MACE-MPA-0 (machine-learned potential) gives TaNb2VO10 in Pm a mean atomic volume of 14 Å³/atom.
HSE06@PBE predicts that Zn2CdHgS4 in No. 111 has a calculated bandgap of 1.9 eV.
revPBE gives Fe in Fm-3m (remark: doubtful) a bulk modulus B0 of 283 GPa. Experimentally, Fe (bcc, Im-3m) has a bulk modulus of 168 GPa.
AM05 predicts that SiMoN2F4 in No. 38 (keeping the GeMoN2F4 lattice) (remark: doubtful) has an average electron effective mass of 2.70 m₀.
r2SCAN predicts that SnHgSe2 in No. 166 has an electronic DOS in a window of about ±0.2 eV centered on the Fermi energy of 0.389 states/eV per atom and an average band velocity magnitude at EF of 6.717 10⁵ m/s.
MACE-MPA-0 (machine-learned potential) predicts that Hf4CrN5 in No. 87 (remark: without LO-TO splitting) has a top zone-centre optical mode of 479 cm^-1.
PET-OMat-S (machine-learned potential) predicts that Ga3Al2N5 in No. 160 (-0.75% isotropic strain within the (0001) plane) has a ΔE vs. the undeformed cell of 1.752 meV/atom and an average in-plane stress (tensile positive) of -3.352 GPa.
SevenNet-l3i5 (machine-learned potential) gives GaAlNP in No. 156 a softest optical mode frequency at q = 0 (negative if unstable) of 54.71 cm^-1.
LDA gives a 2D sheet of ZnBi2Te4 (in-plane εxx = εyy = +2.4%) a calculated minimum direct energy gap of 0.928 eV.
rev-vdW-DF2 gives La2GeBr2 in No. 166 (keeping the La2GeI2 lattice) (remark: doubtful) a hole effective mass (harmonic mean over directions) of 0.957 m₀.
MACE-MPA-0 (machine-learned potential) gives bromargyrite (silver bromide) a mean atomic volume of 25 Å³/atom. Experiment gives it a volume of 24.07 Å³/atom (diffraction).
PBE gives NbTi3Si8 in Pmm2 (-2% uniaxial strain along [100]) (remark: doubtful: the average over energy may be far from the value at the Fermi level itself, and can even change the other way) an electronic DOS in a window of about ±0.4 eV centered on the Fermi energy of 0.322 states/eV per atom.